With r²SCAN, we obtain for Ta$_{5}$W$_{4}$ in I4/mmm a volume of 16.9 Å³ per atom.
With r2SCANh, we obtain for Ca$_{5}$ZnO$_{6}$ in C2/m a computed least direct gap of 5.08 eV, a density of 3.85 g/cm³ and an energy above competing phases of 60 meV/atom.
Calculations on HfOSe in P2$_{1}$3 with r²SCAN yield a shear modulus of 61 GPa and a Young's modulus of 161 GPa.
Calculations on ZnIn2SnP4 in I-42m (temperature: 300, grain: 20) with Boltzmann equation in PET-MAD, on a structure that the potential relaxed and DFT didn't yield a mean lattice thermal conductivity in grains of 20 nm at 300 K by the Boltzmann equation in a learned potential of 3.83 W/(m K).
With HSE06, we obtain for Cu$_{2}$MgGeTe$_{4}$ in I$\bar{4}$2m a computed band gap of 0.98 eV.
Calculations on the (110) surface plane of Hf$_{5}$Si$_{4}$ in P4$_{1}$2$_{1}$2 with r²SCAN yield a work function of 4.42 eV.
With HSE06, we obtain for Gd$_{3}$InO$_{6}$ in R$\bar{3}$ (temperature: 300) a share of the heat-carrying phonons' scattering that is by four-phonon collisions at 300 K by the Boltzmann equation in HSE06 of 2.9 % and a free path beyond which half of the heat is carried at 300 K by the Boltzmann equation in HSE06 of 109.2 nm.
Calculations on fluorite-type cobalt disilicide with r²SCAN yield a volume of 12.5 Å³ per atom. Experiment gives CoSi2 (Fm-3m) a volume of 12.87 Å³/atom (diffraction).
With r²SCAN, we obtain for the (131) surface plane of Cr$_{4}$AlB$_{6}$ in Cmmm a surface energy of 2.32 J/m².
Calculations on NiGeTeO$_{6}$ in P4$_{2}$nm with r2SCAN+U yield a shear modulus of 113 GPa and a Young's modulus of 287 GPa.
Calculations on La2GeCl2 in R-3m (temperature: 900, bands: hse06, carriers: holes, doping: 19) with perturbation theory (r2SCAN) yield an electronic permittivity, as AMSET was given it of 10.1.
Calculations on Y$_{4}$Hf$_{3}$O$_{12}$ in P$\bar{1}$ with r²SCAN yield a magnetic moment of 0.00 μB per atom.
Calculations on BaHgSn in P63/mmc with PBEsol yield a volume of 32.6 Å³ per atom. When it is measured, the volume is 33.17 Å³/atom (diffraction).
Calculations on Nb3W5 in Im-3m with r²SCAN yield a width of the hyperbolic range of photon energy of 0.00 eV, a chroma C* of 3, a lightness L* of 79, a redness a* of 2, a yellowness b* of 2 and a least plasma energy over polarisations of 7.58 eV.
With r²SCAN, we obtain for perovskite CaRhO$_{3}$ in Pnma a volume of 11.3 Å³ per atom.
With r2SCAN, quasi-harmonic to first order, we obtain for Th3P4-type Nd$_{3}$S$_{4}$ a mean linear thermal expansion at 300 K by r2SCAN of 21.3 10⁻⁶/K, a mean Grüneisen parameter at 300 K by r2SCAN of 2.996 and a thermal pressure coefficient at 300 K by r2SCAN of 5.23 MPa/K. In the lab, it shows a linear thermal expansion coefficient of 14.5 10⁻⁶/K.
Calculations on Sr$_{3}$Pd$_{2}$Sn$_{7}$ in Cmmm with r²SCAN yield a formation energy of -0.60 eV per atom.
With HSE06, we obtain for CsLi$_{2}$BS$_{3}$ in Pnma a computed least direct gap of 4.23 eV and a computed band gap with spin-orbit coupling of 4.14 eV.
Calculations on Na$_{2}$Sb$_{4}$O$_{7}$ in C2/c with r2SCANh, of the electrons alone, at long wavelengths yield a birefringence of 0.159 and a refractive index of 1.897.
With HSE06, we obtain for AlGeP in P3m1 a computed least direct gap of 1.78 eV.
Calculations on FeCo6Al5 in Cmmm with r²SCAN yield a bulk modulus of 181 GPa.
With r²SCAN, we obtain for HfPd$_{15}$Pb$_{4}$ in P4/mmm a plasma energy in r2SCAN of 2.01 eV, a resistivity at 300 K of a square wire 8 nm wide in r2SCAN of 85.4 μΩ cm, a phonon-limited resistivity at 77 K by Ziman's formula in r2SCAN of 8.64 μΩ cm, a Drude lifetime of the electrons at 300 K in r2SCAN of 28.2 fs, a rise of the phonon-limited resistivity with temperature at 300 K of 0.346 % per K and a ratio of the highest to the lowest resistivity by direction in r2SCAN of 1.94.
Calculations on the (103) surface of Sc3TiPd4 in P4/mmm with r²SCAN yield a surface energy of 1.41 J/m².
Calculations on the (11-20) surface of Ta2Fe3Ga in P63/mmc with r²SCAN yield a surface energy of 2.56 J/m².
With r²SCAN, we obtain for the (211) surface plane of BaAu$_{3}$Cd$_{2}$ in Pnma a work function of 3.38 eV.
Calculations on KZnAs in P6$_{3}$/mmc with Boltzmann equation in r2SCAN+rVV10 yield a share of the lattice thermal conductivity that is tunnelling between modes at 300 K by the Boltzmann equation in r2SCAN of 1.63 %, a ratio of the best direction's lattice thermal conductivity to the worst's at 300 K by the Boltzmann equation in r2SCAN of 3.56, a lattice thermal conductivity in its worst direction at 300 K by the Boltzmann equation in r2SCAN of 1.62 W/(m K), a mean width of the phonons, as a share of their frequency, at 300 K by the Boltzmann equation in r2SCAN of 2.13 % and a mean lattice thermal conductivity in r2SCAN with dispersion forces at 300 K of 4.39 W/(m K).
With r2SCAN, for the best-conducting or the mean polarisation, we obtain for Sr$_{3}$GaGe$_{3}$ in C2/m (remark: above a zero of ε1 at 0.46 eV that is too damped to count) an energy of the lowest plasmon for the best-conducting or the mean polarisation of 12.33 eV.
With HSE06 with spin-orbit coupling, we obtain for beta-lithium orthovanadate an excess of the least direct gap over the band gap by HSE06 with spin-orbit coupling of 0.06 eV and a narrowing of HSE06's band gap by spin-orbit coupling of 0.00 eV.
With DD-RSH-CAM with spin-orbit coupling, we obtain for chalcopyrite Ga$_{2}$SbAs a computed band gap of 1.15 eV. Experiment gives GaAs0.5Sb0.5 (alloy, F-43m) a band gap of 0.81 eV.
Calculations on MgZnSi$_{2}$P$_{4}$ in I$\bar{4}$ with HSEsol yield a volume of 19.6 Å³ per atom.
Calculations on Ca2FeIrO6 in P21/c with HSE06 yield a computed least direct gap of 1.43 eV.
With r²SCAN, we obtain for silver(II) hexafluoroantimonate (AgSb$_{2}$F$_{12}$) in P$\bar{1}$ a computed least direct gap of 1.18 eV.